## HfSi4C3Ge2 (I-4m2)
PBEsol results
density of states within about 0.2 eV of the Fermi level: 0.281 states/eV per atom

## vacancy-ordered double perovskite Rb2ZrCl6 (Fm-3m)
PBEsol results
calculated band gap: 3.5 eV

## germanium-I
GFN1-xTB (tight binding) results
shear modulus (Hill average): 33.42 GPa
Young's modulus (Hill average): 86.40 GPa
elastic constant C11: 104.6 GPa
elastic constant C12: 51.89 GPa
elastic constant C44: 39.15 GPa
Poisson's ratio (Hill average): 0.293
experiment: shear modulus = 54.6 GPa, Young's modulus = 132 GPa, C11 = 129 GPa (diamond), C12 = 48.26 GPa (diamond, single crystal, 298 K), C44 = 68.3 GPa (single crystal, 300 K), Poisson's ratio = 0.28

## bismuth scandium aluminum oxide Bi2ScAlO6 (P4/mmm), on the lattice of Bi2FeAlO6
PBE results
mean distance to the nearest neighbour: 2.012 Å
mean distance from the Sc site to its 6 nearest neighbours: 1.965 Å

## HoOs2Pb2 (I4/mmm), on the lattice of HoOs2Sn2
r2SCAN+rVV10 results
net magnetic moment: 0.7 μB per atom

## Al4TeSeS2 (P3m1)
PET-MAD-S 1.6+D3(BJ) (machine-learned potential) results
formation energy: -0.8 eV per atom

## Sn3Pb4S5Se2 (R3m), -2% biaxial strain in the (0001) plane
PET-MAD-S 1.6 (machine-learned potential) results
volume: 26 Å³ per atom

## ScInAsI (P-6m2)
PBE results
remark: doubtful: it includes the strain energy of another functional's geometry
formation energy: -0.6 eV per atom

## ErFe9Ge2 (I41/amd)
PBE results
formation energy: -0.1 eV per atom

## Mn2PtNi5 (Cmmm), +2% uniaxial strain along [100]
PBE results
density of states within about 0.2 eV of the Fermi level: 1.010 states/eV per atom
spin polarisation near the Fermi level: 11.13 %
largest spin moment on one atom: 3.143 μB

## Ga4Te2SeS (P3m1)
PBE+D3 results
formation energy: -0.5 eV per atom

## cubic perovskite lanthanum iron oxide
PW91 results
density of states within about 0.2 eV of the Fermi level: 0.486 states/eV per atom
spin polarisation near the Fermi level: -55.45 %
largest spin moment on one atom: 2.661 μB
experiment: LaFeO3 (Pnma): ordered moment = 4.6 μB (for Fe)

## Nb4MnSi (P4/mcc)
PBE results
net magnetic moment: 0.0 μB per atom

## Ca2ZnH6 (I4/mmm)
HSEsol results
calculated smallest direct gap: 3.111 eV

## silver hafnium antimonide AgHf2Sb3 (P-4m2)
PET-OMat-S (machine-learned potential) results
volume: 23 Å³ per atom

## indium gallium nitride InGa5N6 (Cm), +2% uniaxial strain along [001]
r2SCAN results
lattice constant a: 16.87 Å
lattice constant b: 3.229 Å
lattice constant c: 5.385 Å
density: 6.199 g/cm³
mean distance to the nearest neighbour: 1.966 Å
shortest distance from N to its first shell of neighbours: 1.915 Å

## rubidium thallium magnesium fluoride RbTlMg2F6 (P4/mmm)
LDA results
remark: doubtful
mean electron effective mass: 0.67 electron masses

## barium tin hafnium oxide BaSnHf2O6 (Pmm2), +0.8% biaxial strain in the (001) plane
PBEsol results
energy relative to the unstrained cell: 1.480 meV/atom
mean in-plane stress, positive in tension: 2.346 GPa

## Ga3AsSb2 (I-4m2)
LAK results
calculated smallest direct gap: 0.189 eV

## lead cadmium hydride PbCdH4 (P4/mmm), at 6 GPa
PBE results
density of states within about 0.2 eV of the Fermi level: 0.086 states/eV per atom

## V3O5F (Pc)
PBE+U results
lattice constant a: 4.574 Å
lattice constant b: 4.574 Å
lattice constant c: 10.30 Å
β of the conventional cell: 116.1 °

## lithium indium fluoride LiInF2 (P4/mmm)
PBEsol results
lowest optical phonon at the zone centre (negative if imaginary): -241.4 cm⁻¹

## hafnium titanium nitride Hf3TiN4 (Pm-3m)
HSE06 results
calculated band gap: 0.0 eV

## zirconium(IV) telluride (ZrTe2) (P-3m1), +1.5% biaxial strain in the (0001) plane, other dimensions held
r2SCAN results
calculated band gap: 0.0 eV

## In4MgP4O (P-43m)
PBEsol results
density: 5.103 g/cm³
mean distance to the nearest neighbour: 2.337 Å
lattice constant a: 5.876 Å
mean distance from the In site to its first shell of neighbours: 2.204 Å

## Ag3Cu3Sn2 (Pm), +1.6% uniaxial strain along [001]
PBEsol+D3 results
density of states within about 0.4 eV of the Fermi level: 0.258 states/eV per atom

## PbSi3C2Ge2 (Cmm2), -2% uniaxial strain along [001]
GFN1-xTB (tight binding) results
density of states within about 0.2 eV of the Fermi level: 0.269 states/eV per atom
energy relative to the unstrained cell: 2.546 meV/atom
uniaxial stress, positive in tension: -2.162 GPa

## hafnium zirconium nitride HfZrN2 (P-6m2)
PBEsol results
volume: 12 Å³ per atom

## Nb2AsP (Imm2), -1.5% uniaxial strain along [010]
PBEsol results
remark: doubtful
density of states within about 0.2 eV of the Fermi level: 0.173 states/eV per atom

## Sn2Si4C3Ge3 (P3m1)
rev-vdW-DF2 results
formation energy: 0.4 eV per atom

## gamma-pentaniobium trisilicide, at 6 GPa
PBE results
volume: 16 Å³ per atom
experiment: Nb5Si3 (I4/mcm) at ambient pressure: volume = 15.91 Å³/atom (diffraction)

## Cd5S2Se2Te (I-4m2), -4.5% uniaxial strain along [001]
r2SCANh results
calculated band gap: 1.6 eV